compound	space group	system	theory	remark	result	observed
fcc Ru(111) surface	-	19.8 Å slab	GGA-PBEsol	-	computed band gap 0.00 eV	bulk Ru (phase not stated): band gap = 0 eV (a metal, no gap)
zinc-blende Si0.5Ge0.5(110) surface	-	H-terminated 7.8 Å slab	LDA	-	ionization potential 4.57 eV	-
β-Si3N4(0001) surface	-	5.9 Å slab	GGA-PBE	-	mean distance to the nearest neighbour 1.676 Å; distance between the film's outermost nuclei 4.876 Å; shortest distance between two atoms 1.623 Å	-
CdZrCSe(11-20) surface	P3m1, trigonal	8.0 Å slab	r²SCAN	-	ionization potential 4.70 eV	-
famatinite-type Cu3SbSe4	-	-	PBE+D3(BJ)	-	density of states within about 0.4 eV of the Fermi level 0.439 states/eV per atom	-
ordered Cd0.75Hg0.25S0.25Te0.75	P3m1, trigonal	-	LDA	-	elastic constant C33 80.23 GPa; elastic constant C44 12.39 GPa; Poisson's ratio (Hill average) 0.364	-
ZrTiSi2	Pmn21	(100) surface, 3.7 Å film	r²SCAN	-	density of states within about 0.2 eV of the Fermi level 0.596 states/eV per atom	-
Bi2InSbTe6	Pm, monoclinic	nanosheet, 2-layer stack	RPBE+D3	doubtful	ionization potential 5.19 eV	-
KAgSb2S4(100) surface	C2, monoclinic	6.8 Å slab	PET-OMAD-S (machine-learned potential)	-	surface energy 0.10 J/m²	-
TiSnS4	C2/m, monoclinic	nanosheet, 1 monolayer	LDA	doubtful	work function 6.51 eV	-
ScCdAlO4	R3m	neutral Cd vacancy, 28-atom cell	GGA-PBEsol	-	net spin moment of the cell 2 μB; largest spin moment on one atom 0.361 μB	-
CoNiTi2O6	R3, rhombohedral	Fe_Co defect, 1/4 substitution	GGA-PBE	-	lattice constant a 5.073 Å; lattice constant c 13.91 Å; mean distance from the doped site to its 6 nearest neighbours 2.088 Å; change in volume per atom 0.138 %	-
Ti2Ni2GePt	Pmn21	-	GGA-PBEsol	-	volume 14.1 Å³ per atom	-
GeSb2Se4	R3m	neutral Ge vacancy, 28-atom cell, from the pure elements	GGA-PBEsol	doubtful: it includes the strain energy of another functional's geometry	defect formation energy 1.49 eV	-
α-ZrSi(010) surface	Pnma, orthorhombic	5.7 Å slab	GGA-PBE	-	work function 3.74 eV	-
CdCl2	R-3m	sheet, 1 layer	HSE06@PBE	-	electron affinity 3.61 eV	-
ordered Mg0.5Zn0.5O	R-3m, rhombohedral	V_Mg^{0} defect, relative to the pure elements, supercell of 28 atoms	GGA-PBEsol	-	defect formation energy 7.23 eV	-
ordered In0.5Al0.5N(110) surface	I-42d, tetragonal	5.0 Å slab	PET-MAD-S 1.6+D3(BJ) (machine-learned potential)	-	surface energy 2.19 J/m²	-
Ti3Nb2Ru5	P2/m, monoclinic	-	GGA-PBEsol	-	energy of formation -0.53 eV per atom	-
Al3PAs2(11-20) surface	P3m1, trigonal	8.0 Å slab	HSE	-	computed smallest direct gap 2.124 eV	-
FeNiB(010) surface	Ima2, orthorhombic	10.0 Å slab	GGA-PBEsol	-	surface energy 3.25 J/m²	-
Ge4Si3C3	Cm, monoclinic	As_Ge defect (site 3 of 4), 1/12 substitution	GGA-PBEsol	doubtful	substitution energy 1.39 eV	-
B20 PtGa	-	V_Ga^{0} defect, supercell size: 32 atoms	GGA-PBE	doubtful	density of states within about 0.4 eV of the Fermi level 0.365 states/eV per atom	-
HfTaMoSi6	P2, monoclinic	-	GGA-PBEsol	-	lattice constant a 4.746 Å; lattice constant b 6.573 Å; lattice constant c 4.772 Å	-
ZnTe	P63mc	neutral Zn vacancy (site 2 of 2), 32-atom cell	PBE0	doubtful	net spin moment of the cell 0.500 μB; largest spin moment on one atom 0.115 μB	-
hexagonal-diamond Ge	P6_3/mmc, hexagonal	-	GGA-PBEsol	-	lattice constant a 3.998 Å; lattice constant c 6.593 Å	Ge (P63/mmc): a = 3.986, c = 6.577 Å (nanostructure, synchrotron X-ray diffraction)
ordered Ba0.5Sr0.5SiN2	Cmc2_1, orthorhombic	-	PET-MAD-S 1.6 (machine-learned potential)	-	bulk modulus 104 GPa	-
TaNbCo6	P4/mmm	Cu substituting for Co (next to 8 Co and 4 Ta), 4.17% Cu	GGA-PBE	-	lattice constant a 3.652 Å; lattice constant c 7.220 Å; mean distance from the doped site to its 12 nearest neighbours 2.593 Å; change in volume per atom 0.470 %	-
ordered Ga0.5Al0.5N(110) surface	P4/mmm, tetragonal	12.4 Å slab	HSE06@PBE	-	ionization potential 5.11 eV	-
RhCo2	P-3m1	-	GGA-PBEsol	-	density of states within about 0.2 eV of the Fermi level 1.266 states/eV per atom; mean Fermi velocity 3.128 10⁵ m/s; spin polarisation near the Fermi level -41.27 %; largest spin moment on one atom 1.852 μB	-
ordered In0.5Ga0.5Se0.5Te0.5	R3m, rhombohedral	As_Se defect, 1 in every 7, with -2.4% equibiaxial strain parallel to (0001) in the ordered crystal's frame	MACE-MPA-0+D3(BJ) (machine-learned potential)	-	substitution energy 1.22 eV	-
orthorhombic PtSi	Pnma	neutral O interstitial, 32-atom cell, Pt-rich	GGA-PBEsol	-	defect formation energy -0.34 eV	-